DFT results

Formula & Space group & Case & lab value & Method & Remark & Result \\
\hline
GaAl4BAs6 & Cm & - & - & HSE & - & calculated energy band gap 1.36 eV \\
YPt3P & P4mm & - & - & GGA-PBEsol & - & lowest optical phonon frequency at Γ (imaginary shown as negative) 78.67 cm^-1; phonon contribution to the basal-plane electrical resistivity at 300 K 32.96 uOhm cm; phonon-limited resistivity along the c axis at 300 K 27.38 uOhm cm; total EPC strength λ 0.461; electron mean free path λ (300 K) 5.763 nm \\
InAlSe$_2$Te & Cm & biaxially strained by +0.8% in the (001) plane & - & r2SCAN+D3(BJ) & - & DOS within ~0.2 eV of E$_F$ 0.035 states/eV per atom; strain energy 1.256 meV per atom; average in-plane normal stress (+ tensile, − compressive) 0.961 GPa \\
Al$_6$PAs$_3$Sb$_2$ & P3m1 & - & - & PET-OMat-S (machine-learned potential) & - & volume 25.2 Å³ per atom \\
Ti$_3$N$_4$ & R$\bar{3}$m & - & - & r²SCAN & - & formation energy -1.49 eV atom⁻¹ \\
Hg2Br3I & Cm & at 0.5 GPa & - & r2SCAN+rVV10 & - & calculated lowest direct bandgap 1.895 eV \\
Ge$_2$TeSe$_4$S$_2$ & C2 & - & - & LDA & - & DOS within ~0.2 eV of E$_F$ 0.186 states/eV per atom \\
MgAg$_2$SnTe$_4$ & I$\bar{4}$ & uniaxially strained by -1.2% along [100] & - & MACE-MPA-0 (machine-learned potential) & - & strain energy 0.254 meV per atom; uniaxial stress (tension positive) -0.191 GPa \\
MgSn$_2$Sb$_2$ & Cmc2$_1$ & - & - & r²SCAN & - & bulk elastic modulus 29 GPa \\
La$_2$AlCd & P4/mmm & - & - & HSE & - & lowest optical phonon frequency at Γ (imaginary shown as negative) 77.82 cm^-1 \\
CsNaCdS2 & I-4m2 & - & - & GGA-PBEsol & - & Debye temperature from elastic constants 196.8 K \\
AgSc$_2$In & P4/mmm & - & - & GGA-PBEsol & - & lowest optical phonon frequency at Γ (imaginary shown as negative) 13.66 cm^-1 \\
W3VC4 & Pmm2 & - & - & GGA-PBEsol & - & lowest optical phonon frequency at Γ (imaginary shown as negative) 162.4 cm^-1; total EPC strength λ 0.377; electron mean free path λ (300 K) 6.703 nm \\
Rh$_2$Cu$_3$ & I4/mmm & under 4 GPa & - & r²SCAN & - & lowest optical phonon frequency at Γ (imaginary shown as negative) 101.3 cm^-1 \\
Fe$_6$Co$_2$NiSi$_3$ & Imm2 & - & - & optB88-vdW & doubtful: it includes the strain energy of another functional's geometry & formation energy -0.29 eV atom⁻¹ \\
MgTaNi2 & P4/mmm & - & - & r²SCAN & - & phonon contribution to the basal-plane electrical resistivity at 300 K 17.44 uOhm cm; phonon-limited resistivity along the c axis at 300 K 17.00 uOhm cm; total EPC strength λ 0.319; electron mean free path λ (300 K) 9.457 nm \\
Ga$_2$Al$_3$O$_8$ & C2/m & biaxially strained by +2% in the (010) plane & - & r²SCAN & - & a-axis length 9.923 angstrom; unit-cell parameter b 5.644 angstrom; cell length c 4.994 angstrom; crystallographic density D$_x$ 4.454 g/cc; mean nearest-neighbour (NN) spacing 1.866 angstrom; shortest Al–neighbor distance in the first coordination shell 1.873 angstrom \\
BaAg$_3$Si & I4mm & - & - & r²SCAN & - & formation energy -0.22 eV atom⁻¹ \\
Hf$_2$ZrAl & P4/mmm & - & - & RPA@r2SCAN & - & formation energy -0.24 eV atom⁻¹ \\
periclase (MgO) & - & uniaxially strained by +1.5% along [111] & unstrained MgO (Fm-3m): volume 9.28 Å³/atom (77 K, diffraction) & LDA & - & volume 9.3 Å³ per atom \\
orthorhombic LaGaO$_3$ & - & applied [100]–[010] shear of +2.4% & unstrained LaGaO3 (orthorhombic perovskite, Pnma): band gap 4.4 eV & DD-PBE0 & - & calculated lowest direct bandgap 5.957 eV \\
SbI$_3$Br$_2$Cl$_6$ & P$\bar{1}$ & under 6 GPa & - & rVV10 & without LO-TO splitting & highest phonon wavenumber at q = 0 (without LO–TO splitting) 346 cm^-1 \\
AuAlSSe & I2$_1$2$_1$2$_1$ & same cell size and shape as AgAlSSe & - & r2SCAN+D3(BJ)-ATM+SOC & - & calculated energy band gap 0.99 eV \\
2H-NbSe2 & P63/mmc & +4.5% biaxial strain in the (0001) plane & - & PBEsol+DMFT & - & largest persistent d-electron local moment in the paramagnet 0.367 μ_B; largest instantaneous d-shell magnetic moment 1.722 μ_B; ratio of the quasiparticle effective mass to the band mass 1.275 \\